| Compound | Space group | Case | Functional | Remark | Result | experimental value |
|---|---|---|---|---|---|---|
| LiVSe2 | R3m | (11-20) surface, 6.7 Å film | HSE06 | - | mean nearest-neighbour (NN) spacing 2.430 Å; height difference between the highest and lowest nuclei in the film 5.513 Å; shortest interatomic distance 2.246 Å | - |
| α-stannous selenide | No. 62 | - | HSE06 | - | calculated bandgap 0.95 eV | band gap = 0.91 eV (300 K, optical absorption edge) |
| Zr2Co2Sn | - | (100) thin film, thickness ≈ 11 Å, indices referred to the ordered cell, Mn substituted for the outermost Co | PBEsol | - | mean nearest-neighbour (NN) spacing 2.606 Å; thickness t measured between outermost atomic centres 9.504 Å; dNN between a substituted site and the rest of the film 2.689 Å | - |
| monoclinic Ba2BiSbO6 | - | Ge(Bi), 1 in every 4 substituted | r2SCAN | - | substitution energy 0.75 eV | - |
| tetragonal ordered Mg0.4Zn0.6Se | No. 119 | (100)-oriented surface, 8.1-Å-thick slab | r2SCAN | - | electron affinity (EA) 3.50 eV | - |
| rhombohedral YSc2Pd4In | No. 166 | - | PBEsol | - | ΔHf -0.83 eV atom⁻¹ | - |
| monoclinic Zr2IrZn | No. 11 | (100)-oriented surface, 10.1-Å-thick slab | r2SCAN | - | WF 4.26 eV | - |
| orthorhombic Ba2CdP2 | No. 36 | (100)-oriented surface, 6.7-Å-thick slab | PBEsol | - | electron affinity (EA) 2.65 eV | - |
| hexagonal ScZrPd4Ga2 | No. 187 | Ag(Pd) (next to 3 Ga, 4 Pd, 3 Sc and 1 Zr), 1 in every 16 substituted | HSE06 | - | average DOS within approximately ±0.4 eV of the Fermi level 0.462 states/eV per atom | - |
| RhCo | P-3m1 | - | PET-OMat-S (machine-learned potential) | - | GH 115.6 GPa; aggregate Young's modulus Y (VRH) 294.2 GPa; C11 405.4 GPa; C12 137.5 GPa; C13 111.7 GPa; C33 403.0 GPa | - |
| InGaAl2B2Sb6 | C2 | - | PET-OMAD-S (machine-learned potential) | - | ΔHf 0.20 eV atom⁻¹ | - |
| tetragonal Mo7Ag | No. 123 | neutral Mo(Ag), supercell size: 32 atoms, chemical potential limit: Mo-rich | PET-OMat-S (machine-learned potential) | - | defect formation enthalpy ΔHf -0.04 eV | - |
| SnSe5 | C2/m | - | r2SCAN | - | CBM effective mass 0.31 m0 | - |
| tetragonal LiMgBN2 | No. 119 | (100)-oriented surface, 3.8-Å-thick slab | HSE06 | - | E_surf 0.67 J/m² | - |
| orthorhombic barium metasilicate | - | Ge(Si), 25% Ge-doped | LDA | - | calculated maximum gap around the Fermi energy 4.060 eV; calculated energy of the lowest unoccupied state relative to the highest occupied state 4.060 eV | - |
| MnCu2Al Heusler alloy | Fm-3m | - | LDA | - | average DOS within approximately ±0.4 eV of the Fermi level 0.417 states/eV per atom; spin polarization around the Fermi energy -15.91 %; largest atomic spin magnetic moment 3.039 Bohr magnetons | ordered moment = 3.7 μB (for Mn, 77 K, neutron diffraction) |
| monoclinic calcium metatantalate (CaTa2O6) | No. 12 | - | HSE06 | - | cell parameter a 9.992 Å; cell parameter along the b axis 3.820 Å; length of lattice vector c 7.267 Å; crystallographic density Dx 6.646 g/cm³; mean nearest-neighbour (NN) spacing 1.922 Å; β (conventional cell) 116.2 deg | - |
| Ta6V7 | R-3m | (10-11) surface, 4.3 Å film | HSE06 | - | WF 4.12 eV | - |
| Sn3SiO8 | P-4m2 | - | LAK | doubtful | hole eff. mass (directional harmonic avg.) 3.457 m0 | - |
| hexagonal Pt2Zn3Sn2 | No. 194 | - | r2SCAN | - | average DOS within approximately ±0.4 eV of the Fermi level 0.260 states/eV per atom | - |
| orthorhombic ScAgZrSe4 | No. 74 | Lu(Sc), 1 in every 4 substituted | DD-RSH-CAM | - | calculated maximum gap around the Fermi energy 1.200 eV; calculated energy of the lowest unoccupied state relative to the highest occupied state 1.200 eV | - |
| alpha-uranic oxide | No. 164 | neutral V(U), 36 atoms per supercell | PBEsol | - | average outward displacement of the defect's nearest neighbors 0.180 Å; largest displacement of a host atom 0.328 Å | - |
| triclinic CuClI | No. 2 | (100)-oriented surface, 12.1-Å-thick slab | HISS | - | WF 6.76 eV | - |
| monoclinic CsTlF2 | No. 12 | (001)-oriented surface, 5.4-Å-thick slab | HSE06 | - | VBM depth below vacuum 6.20 eV | - |